Calculated properties

According to PET-OMat-S (machine-learned potential), Bi2 O6 Sr1 (P$\bar{3}$1m, #162) (at the lattice parameters of SrSb$_2$O$_6$) (remark: without LO-TO splitting) has a maximum zone-center phonon frequency (no LO-TO splitting) of 613 cm-1.

At the DFT (PBEsol) level, K1 S2 Y1 (R$\bar{3}$m, #166) (remark: without LO-TO splitting) shows a maximum zone-center phonon frequency (no LO-TO splitting) of 269 cm-1.

At the DFT (PBEsol) level, Mg1 O2 Zn1 (P$\bar{6}$m2, #187) (-1% uniaxial deformation along [1$\bar{1}$00]) (remark: without LO-TO splitting) shows a maximum zone-center phonon frequency (no LO-TO splitting) of 514 cm-1.

According to DFT (PBEsol), Al2 Cu1 Ru1 (P4/mmm, #123) (remark: without LO-TO splitting) has a maximum zone-center phonon frequency (no LO-TO splitting) of 412 cm-1.

According to DFT (PBEsol), alpha-B (R$\bar{3}$m, #166) (-0.8% isotropic strain within the (10$\bar{1}$0) plane) (remark: without LO-TO splitting) has a maximum zone-center phonon frequency (no LO-TO splitting) of 1206 cm-1.

According to AM05, fluorite-type PtAl2 (Fm-3m) (remark: without LO-TO splitting) has a maximum zone-center phonon frequency (no LO-TO splitting) of 305 cm-1.

At the DFT (PBEsol) level, Lu (P63/mmc) (+1% biaxial strain in the (0001) plane) (remark: without LO-TO splitting) shows a maximum zone-center phonon frequency (no LO-TO splitting) of 128 cm-1.

According to DFT (PBEsol), Cd1 Pb1 Se2 (R$\bar{3}$m, #166) (remark: without LO-TO splitting) has a maximum zone-center phonon frequency (no LO-TO splitting) of 152 cm-1.

According to DFT (PBEsol), Al3 As2 In1 Sb2 (P$\bar{4}$m2, #115) (remark: without LO-TO splitting) has a maximum zone-center phonon frequency (no LO-TO splitting) of 347 cm-1.

According to r2SCAN meta-GGA, VC2 (P6/mmm) (on the lattice of VB2) (remark: doubtful; without LO-TO splitting) has a maximum zone-center phonon frequency (no LO-TO splitting) of 420 cm-1.

At the SevenNet-l3i5 (machine-learned potential) level, Pt1 Ru5 (R32, #155) (remark: without LO-TO splitting) shows a maximum zone-center phonon frequency (no LO-TO splitting) of 226 cm-1.

At the DFT (PBEsol) level, C1 In1 Lu3 (Pm$\bar{3}$m, #221) (remark: without LO-TO splitting) shows a maximum zone-center phonon frequency (no LO-TO splitting) of 380 cm-1.

At the PET-OMAD-S (machine-learned potential) level, Ga3 In1 P4 (P$\bar{4}$m2, #115) (remark: without LO-TO splitting) shows a maximum zone-center phonon frequency (no LO-TO splitting) of 359 cm-1.

At the DFT (PBE) level, Al2 Cu1 Ni1 (P4/mmm, #123) (remark: without LO-TO splitting) shows a maximum zone-center phonon frequency (no LO-TO splitting) of 339 cm-1.

According to DFT (PBEsol), Ba1 Mg2 P2 (P$\bar{3}$m1, #164) (remark: without LO-TO splitting) has a maximum zone-center phonon frequency (no LO-TO splitting) of 302 cm-1.

At the MACE-MPA-0 (machine-learned potential) level, WVC2 (P-4m2) (remark: without LO-TO splitting) shows a maximum zone-center phonon frequency (no LO-TO splitting) of 606 cm-1.

According to PET-OMat-S (machine-learned potential), B2 TiRu (Pm-3m) (remark: without LO-TO splitting) has a maximum zone-center phonon frequency (no LO-TO splitting) of 214 cm-1.

According to DFT (PBEsol), V2 W1 (Fd$\bar{3}$m, #227) (remark: without LO-TO splitting) has a maximum zone-center phonon frequency (no LO-TO splitting) of 459 cm-1.

When ScN (Fm-3m) is measured, the highest zone-centre phonon is 340.7 cm⁻¹ (film, spectroscopic ellipsometry). According to SevenNet-l3i5 (machine-learned potential), rock-salt ScN (+2.25% isotropic strain within the (001) plane) (remark: without LO-TO splitting) has a maximum zone-center phonon frequency (no LO-TO splitting) of 333 cm-1.

Measurements on unstrained Sb (R-3m) find a highest zone-centre phonon of 155.8 cm⁻¹ (single crystal, 7 K, femtosecond pump-probe reflectivity). According to DFT (PBEsol), rhombohedral Sb (+1% isotropic strain within the (0001) plane) (remark: without LO-TO splitting) has a maximum zone-center phonon frequency (no LO-TO splitting) of 135 cm-1.

At the DFT-LDA level, Ag1 Mo3 (Pm$\bar{3}$m, #221) (remark: without LO-TO splitting) shows a maximum zone-center phonon frequency (no LO-TO splitting) of 244 cm-1.

Experiment gives unstrained Li2S (Fm-3m) a highest zone-centre phonon of 373 cm⁻¹ (powder, Raman spectroscopy). At the SCAN level, antifluorite Li$_2$S (Fm$\bar{3}$m, #225) (shear strain of +4.5% between the [110] and [001] directions) (remark: without LO-TO splitting) shows a maximum zone-center phonon frequency (no LO-TO splitting) of 404 cm-1.

At the DFT (PBEsol) level, Nb1 Si2 Ta1 (Fm$\bar{3}$m, #225) (remark: without LO-TO splitting) shows a maximum zone-center phonon frequency (no LO-TO splitting) of 271 cm-1.

Measurements on TiCoSb (F-43m) find a highest zone-centre phonon of 264 cm⁻¹ (half-Heusler, 300 K, Raman spectroscopy). According to PET-OMAD-S (machine-learned potential), half-Heusler TiCoSb (F$\bar{4}$3m, #216) (remark: without LO-TO splitting) has a maximum zone-center phonon frequency (no LO-TO splitting) of 248 cm-1.